Au5Tl (Cmmm, no. 65) by DFT-PBEsol => enthalpy of formation 0.1 eV/atom
Li2O (P42/mnm, no. 136) by DFT (LDA) => enthalpy of formation -2.1 eV/atom; vs experimental value: Li2O (cubic, Fm-3m): formation enthalpy -597.9 kJ/mol (298.15 K)
YCu3As2 (P-3m1, no. 164) by revTPSS (remark: doubtful: it includes the strain energy of another functional's geometry) => enthalpy of formation -0.5 eV/atom
InAl3As3P (Pm) by DFT-PBEsol => enthalpy of formation -0.4 eV/atom
La3InO (P4/mmm) by SCAN+rVV10 => enthalpy of formation -1.5 eV/atom
InBiS2 (R-3m, no. 166) by DFT-HSE06 => enthalpy of formation -0.3 eV/atom
PdNiSb (F-43m) by DFT-HSE06 => enthalpy of formation -0.3 eV/atom
ordered TiPtSn0.75Si0.25 (Pmm2, no. 25) by rev-vdW-DF2 (remark: doubtful: it includes the strain energy of another functional's geometry) => enthalpy of formation -0.8 eV/atom
Ti4NiPd (P4/mmm, no. 123) by DFT-HSE06 => enthalpy of formation -0.4 eV/atom
Zr2Co2Ag (Immm, no. 71) by DFT-PBEsol => enthalpy of formation -0.2 eV/atom
Tl2Na2TiTe4 (C222, no. 21) by AM05 (remark: doubtful: it includes the strain energy of another functional's geometry) => enthalpy of formation -0.5 eV/atom
Bi2O2Se (I4/mmm, no. 139) by SevenNet-0 (machine-learned potential) => enthalpy of formation -1.0 eV/atom; vs experimental value: formation enthalpy -437.7 kJ/mol (298 K, temperature dependence of measured decomposition pressure)
SrNbNO2 (Ima2, no. 46) by optB88-vdW (remark: doubtful: it includes the strain energy of another functional's geometry) => enthalpy of formation -2.7 eV/atom
CaCu2O4 (I41/a, no. 88) by AM05 => enthalpy of formation -1.3 eV/atom
ScYN2 (Cmmm) by DFT (LDA) => enthalpy of formation -2.1 eV/atom
RhPtCu2Te8 (C2/m, no. 12) by DFT-r2SCAN => enthalpy of formation -0.2 eV/atom
TiSi3Ge4 (Pm) by DFT-r2SCAN => enthalpy of formation 0.2 eV/atom
Pt4Ag6LiAu (I4/mmm) by TM (remark: doubtful: it includes the strain energy of another functional's geometry) => enthalpy of formation 0.0 eV/atom
Ti5NbCN5 (P3m1, no. 156) by DFT-r2SCAN => enthalpy of formation -1.7 eV/atom
V2O5 (Cc, no. 9) by DFT-HSE06 => enthalpy of formation -2.4 eV/atom; vs experimental value: V2O5 (Pmmn): formation enthalpy -1551 kJ/mol (powder, 298 K, standard enthalpy quoted from the CRC Handbook)
ordered CaGa0.5Al0.5 (Cmcm, no. 63) by MS-B86bl => enthalpy of formation -0.3 eV/atom
CuAu2In (P4/mmm, no. 123) by DFT-HSE06 (remark: doubtful: it includes the strain energy of another functional's geometry) => enthalpy of formation -0.1 eV/atom
MgCdZn4Se6 (Pmm2, no. 25) by DFT-PBEsol => enthalpy of formation -0.7 eV/atom
LuPt2Si2 (I4/mmm) by BLYP (remark: doubtful: it includes the strain energy of another functional's geometry) => enthalpy of formation -0.7 eV/atom
Hf2ZrCN (R3m) by vdW-DF-cx (remark: doubtful: it includes the strain energy of another functional's geometry) => enthalpy of formation -1.3 eV/atom
CdGa2Se2Te2 (C2, no. 5) by r2SCAN+D3(BJ) => enthalpy of formation -0.6 eV/atom
CsRbLi2TiSe4 (P2, no. 3) by optB86b-vdW (remark: doubtful: it includes the strain energy of another functional's geometry) => enthalpy of formation -1.3 eV/atom
AgRhSe2 (R3m, no. 160) by DFT-HSE06 => enthalpy of formation -0.5 eV/atom
CsRbThSrS4 (P2/m, no. 10) by mBEEF => enthalpy of formation -2.0 eV/atom
ScGa3N3As (P3m1) by SevenNet-l3i5 (machine-learned potential) => enthalpy of formation -0.5 eV/atom
ordered ScAl0.5In0.5 (Fm-3m, no. 225) by MS0 => enthalpy of formation -0.5 eV/atom
TiVGe (Pmmn, no. 59) by PET-OMAD-S (machine-learned potential) (remark: doubtful: it relaxed to a cell whose proportions differ from the given one's by over 8%) => enthalpy of formation -0.6 eV/atom